First-principles data

NbRu3Al2 (Cmmm) | r2SCAN+SOC | volume: 14.1 Å³/atom
YSc2InN4 (Cmmm), +1% equibiaxial strain in (001) | DFT-HSE06 | volume: 12.7 Å³/atom
3R-NbSe2 (R3m) | vdW-DF3-opt2 | volume: 21.7 Å³/atom; vs experimental value: volume = 21.62 Å³/atom (diffraction)
CdP2 (P63/mmc) | DFT (LDA) (remark: doubtful: it relaxed to a cell whose proportions differ from the given one's by over 8%) | volume: 19.5 Å³/atom; vs experimental value: CdP2 (Pna21): volume = 23.07 Å³/atom (diffraction)
ordered Hf0.5Ti0.5S2 (P-3m1) | r2SCAN+D3(BJ) | volume: 20.7 Å³/atom
LaS2 (lanthanum disulphide) (C2/m) | DFT (LDA) | volume: 24.6 Å³/atom; vs experimental value: LaS2 (Pnma): volume = 22.93 Å³/atom (diffraction)
Po3TeSe8 (C2) | rVV10 | volume: 29.7 Å³/atom
AgAlTe2 (Pmn21), -1.6% biaxial strain in the (100) plane | DFT-HSE06 | volume: 30.6 Å³/atom; vs experimental value: unstrained AgAlTe2 (I-42d): volume = 29.31 Å³/atom (diffraction)